Simulation summary

LiCr(SeO3)2 (P3) by r²SCAN+U → largest atomic moment 2.43 μB, magnetisation 0.00 T, lead of parallel spins over the best other order -4.1 meV per magnetic atom
dolerophanite (Cu₂O₅S) by r²SCAN → largest atomic moment 0.65 μB, magnetisation 0.00 T, lead of parallel spins over the best other order -12 meV per magnetic atom; vs observed: ordered moment 0.86 μB (monoclinic dolerophanite, for Cu, 1.5 K, neutron powder diffraction); CuS0.5O2.5 (alloy, C2/m): saturation moment per atom 0.0575 μB (along b, 1.5 K, neutron diffraction)